According to r2SCAN, TiOsTl₂ (space group #216) has a volume of 19.1 Å³ per atom.
At the r2SCAN level, NbTi₃Sb₂P₂ (space group #156) ([0001] axis strained uniaxially by -1.5%) (remark: without LO-TO splitting) shows a highest zone-center phonon frequency of 414 cm⁻¹.
At the HSE06 level, CsCl-type LaCd shows a volume of 30.8 Å³ per atom. In experiments on it, the volume is 29.89 Å³/atom (diffraction).
At the PBE0 level, CuBSSe (space group #24) shows a calculated smallest direct gap of 3.281 eV.
At the PBEsol level, ErFe2Si2 (space group I4/mmm) (+2% biaxial strain in the (001) plane) shows a spin polarisation near the Fermi level of -71.96 %, a largest spin moment on one atom of 2.638 μB and a mean in-plane stress, positive in tension of 4.347 GPa.
At the HSE06 level, InAlBP₃ (space group #8) shows a calculated smallest direct gap of 1.441 eV.
According to MACE-MPA-0 (machine-learned potential), Na₂YAgIBr₅ (space group #1) has an elastic Debye temperature of 112.8 K.
According to DSH, potassium aurate (space group #63) has a calculated band gap of 5.23 eV.
According to PBEsol, Ti₆Mn₄FeRu (space group #139) has a density of 7.095 g/cm³, a mean distance to the nearest neighbour of 2.552 Å, a lattice constant a of 4.183 Å, a lattice constant c of 17.76 Å, a mean distance from Fe to its 8 nearest neighbours of 2.582 Å and a mean distance from Ru to its 8 nearest neighbours of 2.582 Å.
At the r2SCAN level, Nb₆Pt₃CuNi₂ (space group #12) shows a lowest optical phonon at the zone centre (negative if imaginary) of 86.25 cm⁻¹.
At the r2SCAN level, ScRhZn₄ (space group #216) ([001] axis strained uniaxially by -1.2%) shows an energy relative to the unstrained cell of 1.436 meV/atom and a uniaxial stress, positive in tension of -2.692 GPa.
At the M06-SX level, delafossite silver gallium oxide (space group #166) (P = 2.5 GPa) shows a calculated smallest direct gap of 4.003 eV. Experiment gives AgGaO2 (β, cristobalite structure, Pna21) at ambient pressure a band gap of 2.18 eV.
According to PBEsol, Ga₇PAs₆ (space group #119) has a lowest optical phonon at the zone centre (negative if imaginary) of 48.16 cm⁻¹.
According to r2SCAN, BaCdCu (space group P-6m2) has a formation energy of -0.13 eV per atom.
At the r2SCAN level, 27R-SiC (space group R3m) (+0.8% biaxial strain in the (0001) plane) shows a calculated smallest direct gap of 3.600 eV. In experiments on unstrained SiC (3C, F-43m), the smallest direct gap is 6.0 eV (298 K).
At the PBEsol level, ordered Ga₀.₅Al₀.₅As₀.₂₅Sb₀.₇₅ (space group #8) (remark: without LO-TO splitting) shows a highest zone-center phonon frequency of 330 cm⁻¹.
At the r2SCAN level, ordered Mg₀.₅Hg₀.₅O (space group #166) (P = 16 GPa) shows a volume of 11.8 Å³ per atom.
At the r2SCAN level, GdAuF₆ (space group #148) (remark: doubtful: it relaxed to a cell whose proportions differ from the given one's by over 8%) shows a hole mass (harmonic mean over directions) of 2.456 m_e, a shear modulus (Hill average) of 12.25 GPa, a Young's modulus (Hill average) of 29.47 GPa, an elastic constant C11 of 24.05 GPa, an elastic constant C12 of 3.37 GPa and an elastic constant C13 of 19.42 GPa.
According to evGW0@r²SCAN, zinc cyanamide (space group #166) has a calculated band gap of 4.14 eV. Experimentally, ZnCN2 (I-42d) has a band gap of 4.32 eV (indirect gap).
At the r2SCAN level, Co₂NiAl₃ (space group #123) (remark: without LO-TO splitting) shows a highest zone-center phonon frequency of 403 cm⁻¹.
According to PBEsol, ScIrRhGa (space group #119) has a calculated band gap of 0.00 eV.
At the PBEsol level, ordered InP₀.₅As₀.₂₅Sb₀.₂₅ (space group #156) shows a volume of 28.3 Å³ per atom.
At the HSE06+D3 level, α-KrF2 (space group I4/mmm) (at 6 GPa) (remark: without LO-TO splitting) shows a highest zone-center phonon frequency of 545 cm⁻¹.
According to HSE06, Tl₂HSeBr (space group #11) (ε_biax = +1.2% in the (001) plane) has a calculated band gap of 2.24 eV.
According to r2SCAN, Y₅ScN₄ (space group #12) has a mean distance from Sc to its 3 nearest neighbours of 2.396 Å and a mean distance from Y to its 3 nearest neighbours of 2.377 Å.
According to HSE06+D3, tetragonal CHN (P = 1.5 GPa) has a lattice constant a of 4.108 Å, a lattice constant c of 4.203 Å, a density of 1.265 g/cm³, a mean distance to the nearest neighbour of 1.105 Å, a shortest distance from C to its first shell of neighbours of 1.083 Å and a longest distance from C to its first shell of neighbours of 1.149 Å. In experiments on CHN (phase I (tetragonal, high-temperature), I4mm) at ambient pressure, a = 4.63, c = 4.34 Å (diffraction).
At the PET-MAD-S 1.6+D3(BJ) (machine-learned potential) level, Rb₂PdClF₂Br (space group #38) shows a transverse speed of sound in a polycrystal of 1.706 km/s and an elastic Debye temperature of 194.7 K.
According to r2SCAN, Mg₂Ge₂PN₃ (space group #5) has a longitudinal speed of sound in a polycrystal of 7.227 km/s, a transverse speed of sound in a polycrystal of 3.981 km/s and an elastic Debye temperature of 551.2 K.
At the r2SCAN level, ω-niobium (+3% [1-100] uniaxial strain, lateral dimensions fixed) shows a lowest optical phonon at the zone centre (negative if imaginary) of -155.9 cm⁻¹.
At the PET-OMat-S (machine-learned potential) level, LiSbSe₂ (space group #166) shows a lowest optical phonon at the zone centre (negative if imaginary) of 24.74 cm⁻¹.
According to r2SCAN, TlHCl (space group I4/mmm) has a formation energy of -0.76 eV per atom.
According to HSE12, beta-BaHfP₂O₈ has a calculated smallest direct gap of 6.975 eV.